naquite (FeSi), (001) facet, film thickness 8.8 Å | DFT (r2SCAN) | largest spin moment on one atom 2.542 μB
NaHg2 [P6/mmm], (10-10) surface, 13.4 Å film | DFT-PBE | work function 3.79 eV
ScSbSeSTe, sheet | DFT-PBE | formation energy -0.85 eV/atom
In3Al2P2As3 [R3m] | hybrid DFT (HSE06) | calculated band gap 1.44 eV
O4 Si1 Sn1 [P2], Sb_Sn (site 2 of 2), 1-in-6 replacement | DFT-PBE | lattice constant a 5.864 Å | lattice constant b 5.102 Å | lattice constant c 9.571 Å | mean distance from the doped site to its 4 nearest neighbours 1.964 Å | change in volume per atom 0.120 %
Mg1 O4 Zn3 [P3m1], (11-20) facet, film thickness 6.5 Å | HSE06@PBE | calculated band gap 3.56 eV; vs measured: Mg0.25Zn0.75O (alloy, wurtzite, P63mc): band gap = 3.8 eV (film, 300 K, optical absorption)
1H-CaAlSi, (11-20) facet, film thickness 4.2 Å | DFT-PBE | surface energy 1.01 J/m2
Ge1 O8 Si3 [P2/m], neutral V_Si (site 1 of 2), calculated in a cell of 48 atoms | DFT-PBEsol | mean outward shift of the defect site's first shell of neighbours 0.126 Å | largest shift of a host atom 0.185 Å
Nb2 Sn1 V1 [Ama2], (010) facet, film thickness 7.3 Å | DFT (LDA) | density of states within about 0.2 eV of the Fermi level 1.155 states/eV per atom
zinc-blende GaP [F-43m], (110) surface, 9.7 Å film | DFT (LDA) (remark: doubtful: it includes the strain energy of another functional's geometry) | surface energy 0.98 J/m2; vs measured: surface energy = 1.9 J/m² (zinc-blende, (110) face)
Be1 C1 Te1 Ti1 [R3m], neutral V_Te, calculated in a cell of 28 atoms | RPBE | density of states within about 0.4 eV of the Fermi level 0.447 states/eV per atom
Pt5S2Se8 [C2/m] | optB88-vdW | volume 21.3 Å³/atom
Ge1 S2 [P3_221] | DFT (LDA) | lattice constant a 5.701 Å | lattice constant c 6.878 Å | density 3.519 g/cm³ | mean distance to the nearest neighbour 2.227 Å | shortest distance between two atoms 2.227 Å; vs measured: Ge1 S2 (orthorhombic, Fdd2): density = 2.94 g/cm³ (single crystal)
Ga1 In3 Sb4 [Cm], S_Sb (site 2 of 4), 12.5% S substitution | DFT-PBE | calculated gap between filled and empty levels 0.000 eV
Al5 P3 Sb2 [Cm] | PET-MAD-S 1.6 (machine-learned potential) | shear modulus (Hill average) 37.84 GPa | Young's modulus (Hill average) 95.26 GPa | highest zone-centre vibration of the computed cell 414.8 cm⁻¹ | Poisson's ratio (Hill average) 0.259 | Vickers hardness (empirical estimate) 5.714 GPa | longitudinal speed of sound in a polycrystal 5.940 km/s
Mg2 O3 Zn1 [P-3m1], Cu_Zn, 1-in-4 replacement | DFT-PBEsol | lattice constant a 2.994 Å | lattice constant c 7.297 Å | mean distance from the doped site to its 6 nearest neighbours 2.134 Å | change in volume per atom -0.300 %